Calculated properties

r2SCAN gives rhombohedral lithium nitrate (LiNO₃) (space group R3̄c, No. 167) (remark: without LO-TO splitting) a highest phonon wavenumber at q = 0 (without LO–TO splitting) of 1405 cm-1. When LiNO3 (R-3c) is measured, the highest zone-centre phonon is 1385 cm⁻¹ (single crystal, polarized Raman spectroscopy).
r2SCAN predicts that monoclinic GdCd₄O(BO₃)₃ (space group Cm, No. 8) (remark: has imaginary modes; without LO-TO splitting) has a highest phonon wavenumber at q = 0 (without LO–TO splitting) of 1335 cm-1.
r2SCAN+U gives monoclinic Sr₃Ti₂MoO₉ (space group C2/m, No. 12) (remark: without LO-TO splitting) a highest phonon wavenumber at q = 0 (without LO–TO splitting) of 817 cm-1.
r2SCAN+U predicts that triclinic LiCrMo₂O₈ (space group P1̄, No. 2) (remark: without LO-TO splitting) has a highest phonon wavenumber at q = 0 (without LO–TO splitting) of 993 cm-1.
r2SCAN+rVV10 gives rhombohedral cadmium selenide (CdSe) (space group R3m, No. 160) (remark: without LO-TO splitting) a highest phonon wavenumber at q = 0 (without LO–TO splitting) of 194 cm-1.
r2SCAN predicts that triclinic CaBi₆O₄(PO₄)₄ (space group P1̄, No. 2) (remark: without LO-TO splitting) has a highest phonon wavenumber at q = 0 (without LO–TO splitting) of 1062 cm-1.
r2SCAN+rVV10 predicts that monoclinic Ba₂SrCaSe₄ (space group P2/m, No. 10) (remark: without LO-TO splitting) has a highest phonon wavenumber at q = 0 (without LO–TO splitting) of 188 cm-1.
r2SCAN predicts that CuV2O6 (space group C2/c) (remark: without LO-TO splitting) has a highest phonon wavenumber at q = 0 (without LO–TO splitting) of 958 cm-1.